formula, space group, case, functional, remark, result, expt.
intermetallic Er2Mn2Fe15, R-3m, -, DFT-r2SCAN, 4f moments left out, net moment 2.34 μB per atom, -
AlSi3N5, P21/m, -, DFT-r2SCAN, -, volume 10.7 Å³ per atom, -
Cu3Co9O16 (copper cobalt oxide), P-4, -, r2SCAN+U, -, net moment 0.07 μB per atom, -
SbICl6, C2/m, -, G0W0 with spin-orbit coupling, -, calculated band gap 2.80 eV, -
Ga7Ge2, Amm2, -, DFT-r2SCAN, -, density 5.45 g/cm³; energy above competing phases 46 meV/atom; cohesive energy 3.02 eV/atom; states at Fermi level 0.18 per eV per atom, -
(102)-oriented intermetallic Ni4Pd3Cu surface, P4mm, -, DFT-r2SCAN, -, surface energy 1.92 J/m², -
SiSO4, P1, -, r2SCAN+rVV10, -, calculated least direct gap 3.34 eV, -
Ba2MnAuTe2F3, Cm, -, r2SCAN+rVV10, -, volume 24.9 Å³ per atom, -
NiPd2O3, C2/m, -, r2SCAN+U, -, largest atomic moment 1.62 μB; magnetisation 0.02 T; size of the spin polarisation at Fermi level 38 %; lead of parallel spins over the best other order -36 meV per magnetic atom, -
Be3Zn3P4 (beryllium zinc phosphide), Pmm2, (102) slab, DFT-PBEsol, -, surface energy 0.56 J/m², -
intermetallic Ni4Pd7Zn, P4/mmm, -, DFT-r2SCAN, -, density 10.74 g/cm³; energy above competing phases 46 meV/atom; cohesive energy 4.15 eV/atom; states at Fermi level 1.11 per eV per atom, -
V2AsSe, P-6m2, -, DFT-r2SCAN, -, bulk modulus 90 GPa, -
Ag3BiCl7 (silver bismuth chloride), Cm, (001) slab, r2SCAN+rVV10, may be polar, surface energy 0.21 J/m², -
ScInN2 (scandium indium nitride), I41/amd, -, DFT-r2SCAN, -, volume 12.0 Å³ per atom, -
In2Se3, Cc, -, r2SCANh, -, calculated band gap 1.61 eV, In2Se3 (phase not stated): band gap 1.3 eV
Ni4SbAs3, P21/m, -, DFT-r2SCAN, -, volume 14.9 Å³ per atom, -
δ-TiH2, Fm-3m, (331) surface, DFT-r2SCAN, -, surface energy 1.54 J/m², -
Cr2GaC (chromium gallium carbide), R-3m, -, DFT-r2SCAN, -, bulk modulus 141 GPa, "Cr2GaC (P63/mmc): bulk modulus 188 GPa (powder, synchrotron XRD in a diamond anvil cell to 50 GPa)"
Ti2P, Pnma, -, DFT-r2SCAN, -, net moment 0.00 μB per atom, -
MoMn3C2, P-3m1, "double counting: fixed, bands: r2scan, kelvin: 600", "r2SCAN+DMFT at 600 K with a fixed double counting, paramagnetic", -, paramagnet's gap by DMFT 0.0 eV, -
InGaV2O6 (indium gallium vanadium oxide), C2/m, -, r2SCAN+U, -, volume 11.4 Å³ per atom, -
VN (vanadium nitride), P63/mmc, (10-13) slab, DFT-r2SCAN, -, surface energy 2.87 J/m², -
CuMgGe3N5, P21, -, DFT-r2SCAN, -, calculated band gap 0.42 eV, -
Zr5Se8 (zirconium selenide), Cm, -, r2SCAN+rVV10, -, energy of formation -1.51 eV per atom, -
Sc4As2S3, R-3m, -, r2SCAN+rVV10, -, energy of formation -1.84 eV per atom, -
CsTl2Fe3O6 (cesium thallium iron oxide), P21, -, DFT-HSE06, -, calculated band gap 3.26 eV, -
Mo3O5, P-1, -, r2SCAN+U, -, energy of formation -1.91 eV per atom, -
NiTaO4 (nickel tantalum oxide), I41md, -, classical Monte Carlo in a field (on HSE06's couplings and r2SCAN+U's moments), -, peak entropy change in 5 T per volume 11 mJ/(cm³ K); peak entropy change in 5 T 1.4 J/(kg K), -
MgGa2TiO6 (magnesium gallium titanium oxide), Pna21, -, DFT-r2SCAN, -, density 4.88 g/cm³; energy above competing phases 10 meV/atom; cohesive energy 5.57 eV/atom, -
VAu2N (vanadium gold nitride), Pm, -, DFT-r2SCAN, -, volume 13.1 Å³ per atom, -
Fe6Ta4O19 (iron tantalum oxide), P-31m, -, DFT-HSE06, -, calculated least direct gap 3.65 eV; density 5.27 g/cm³; energy above competing phases 158 meV/atom, -
BaMnTaN3 (barium manganese tantalum nitride), P21, -, DFT-r2SCAN, -, density 7.02 g/cm³; energy above competing phases -8 meV/atom; cohesive energy 5.72 eV/atom, -